Computed values

We ran DFT-PBEsol on CrFeTe$_2$ [P$\bar{3}$m1] and found that its lattice constant a is 4.001 Å, its lattice constant c is 5.329 Å, its density is 8.161 g/cm³, its mean distance to the nearest neighbour is 2.623 Å and its shortest distance between two atoms is 2.609 Å. When 1T-palladium ditelluride is calculated with DFT-PBE, the lattice constant a is 4.098 Å, the lattice constant c is 5.228 Å, the density is 7.897 g/cm³, the mean distance to the nearest neighbour is 2.735 Å and the shortest distance between two atoms is 2.735 Å. When it is measured, a = 4.03, c = 5.12 Å and the density is 8.3 g/cm³ (Cd(OH)2 (C6) type, single crystal, X-ray density).